First-principles data

Within r2SCAN meta-GGA, Hf2SnO5 in Amm2 is found to have a cell volume per atom of 14.1 Å3/atom.

Ga2(NH2)Cl4 in P1, no. 1 was studied in r²SCAN+D4, where its cell volume per atom equals 19.9 Å3/atom.

Within r2SCAN meta-GGA, V2ZnC (vanadium zinc carbide) in R-3m, no. 166 is found to have a cell volume per atom of 11.8 Å3/atom.

Na2BiSbS4 in P2/m, no. 10 was studied in r2SCAN meta-GGA, where its cell volume per atom equals 23.4 Å3/atom.

Within r2SCAN meta-GGA, Na3Sc(BO3)2 in P-3m1 is found to have a cell volume per atom of 11.7 Å3/atom. When Na3Sc(BO3)2 (P21/c) is measured, the volume is 11.13 Å³/atom (153 K, diffraction).

Within GGA-PBEsol, Na2AlO2 (sodium aluminum oxide) in R-3m, no. 166 is found to have a cell volume per atom of 12.6 Å3/atom.

palladium dioxide in P63mc, no. 186 was studied in r²SCAN+rVV10, where its cell volume per atom equals 11.2 Å3/atom.

Within HSE06 hybrid DFT, the Sr-In-Sn compound SrInSn in P63mc, no. 186 is found to have a cell volume per atom of 32.4 Å3/atom.

RhPt2Bi3 in P3m1 (no spin) was studied in r²SCAN+D4, where its cell volume per atom equals 23.3 Å3/atom.

Cd3ZnTe4 (cadmium zinc telluride) in Pmn21, no. 31 was studied in r²SCAN+rVV10, where its cell volume per atom equals 32.9 Å3/atom.

Within r²SCAN+rVV10, Na2HgSnTe4 (sodium mercury tin telluride) in I-42m, no. 121 is found to have a cell volume per atom of 30.7 Å3/atom.

LiSn6Te2 (lithium tin telluride) in P-3m1, no. 164 was studied in GGA-PBEsol, where its cell volume per atom equals 27.6 Å3/atom.

the Li-Ca-Bi compound LiCaBi in Pnma, no. 62 was studied in r2SCAN meta-GGA, where its cell volume per atom equals 26.0 Å3/atom.

Within HSE06 hybrid DFT, K2MgZnP2 in Pmmn is found to have a cell volume per atom of 26.2 Å3/atom.

Within r2SCAN meta-GGA, SrPtN (strontium platinum nitride) in P4/mmm, no. 123 is found to have a cell volume per atom of 19.0 Å3/atom.

Within r2SCAN meta-GGA, AcTaSiO6 in P312 is found to have a cell volume per atom of 13.2 Å3/atom.

Within r²SCAN+rVV10, Tc2O5F4 in P-1, no. 2 is found to have a cell volume per atom of 12.5 Å3/atom. In experiments on Tc2O5F4 (P21/c), the volume is 14.42 Å³/atom (133 K, diffraction).

K2PdH4 (potassium palladium hydride) in I4/mmm, no. 139 was studied in r²SCAN+rVV10, where its cell volume per atom equals 18.0 Å3/atom.

Within r2SCAN meta-GGA, LiMgSb (lithium magnesium antimonide) in P42/mmc, no. 131 is found to have a cell volume per atom of 24.2 Å3/atom.

CuZnInF6 (copper zinc indium fluoride) in R3, no. 146 was studied in r2SCAN meta-GGA, where its cell volume per atom equals 13.2 Å3/atom.

TaNbO5 (tantalum niobium oxide) in P-1, no. 2 was studied in r²SCAN+D4, where its cell volume per atom equals 11.9 Å3/atom.

Within r2SCAN meta-GGA, Pt2InSb (platinum indium antimonide) in P-6m2, no. 187 is found to have a cell volume per atom of 20.4 Å3/atom.

Within r2SCAN meta-GGA, Li2Cd3H (lithium cadmium hydride) in P-3m1, no. 164 is found to have a cell volume per atom of 16.4 Å3/atom.

Within HSE06 hybrid DFT, CuGa2Si2As5 in C2, no. 5 is found to have a cell volume per atom of 21.5 Å3/atom.

Lu2InC (lutetium indium carbide) in P63/mmc, no. 194 was studied in r2SCAN meta-GGA, where its cell volume per atom equals 20.9 Å3/atom.

Within r2SCAN meta-GGA, YAl2C2 in P-3m1 is found to have a cell volume per atom of 12.8 Å3/atom.

Pd3ZnPbS2 (palladium zinc lead sulfide) in R-3m, no. 166 was studied in GGA-PBEsol, where its cell volume per atom equals 18.6 Å3/atom.

Within r2SCAN meta-GGA, cubic perovskite CsCaCl3 in Pm-3m is found to have a cell volume per atom of 31.6 Å3/atom.

BaNiCuP2 (barium nickel copper phosphide) in I-4m2, no. 119 was studied in GGA-PBEsol, where its cell volume per atom equals 18.0 Å3/atom.

HgTi2Si2N5 in P3m1, no. 156 was studied in r²SCAN+rVV10, where its cell volume per atom equals 11.6 Å3/atom.

Within HSE06 hybrid DFT, cesium silver indium chloride double perovskite is found to have a cell volume per atom of 29.8 Å3/atom. Measurements on it find a volume of 28.68 Å³/atom (213 K, diffraction).

Within r2SCAN meta-GGA, B2 indium monotelluride is found to have a cell volume per atom of 28.7 Å3/atom. In the lab, InTe (Fm-3m) shows a volume of 29.22 Å³/atom (diffraction).